Calculated properties

palmierite-type Ba3V2O8; vdW-DF3-opt1; volume: 15.7 Å³/atom; vs experiment: volume = 15.79 Å³/atom (diffraction)
RbInSe in No. 63, uniaxial strain ∥ [010]: +2%; MACE-MPA-0 (machine-learned potential); lowest optical phonon at the zone centre (negative if imaginary): 39.68 cm⁻¹
GaBP2 in No. 156, ε_biax = +0.8% in the (10-10) plane; r2SCAN; energy relative to the unstrained cell: 1.753 meV/atom; mean in-plane stress, positive in tension: 2.262 GPa
BiSb in No. 160; HISS; volume: 33.6 Å³/atom
RbAlTe2 in No. 140; PET-MAD-S 1.6 (machine-learned potential); bulk modulus: 20 GPa
RbCdSbBr2Cl4 in No. 5; PBEsol (remark: doubtful); hole mass (harmonic mean over directions): 4.325 m_e
PbN3Cl in No. 11; PBEsol; shear modulus (Hill average): 20.72 GPa; Young's modulus (Hill average): 54.11 GPa; Poisson's ratio (Hill average): 0.306; longitudinal speed of sound in a polycrystal: 3.616 km/s; transverse speed of sound in a polycrystal: 1.912 km/s
NaCdIrH6 in No. 216, at a pressure of 7.5 GPa; HSE06; volume: 8.5 Å³/atom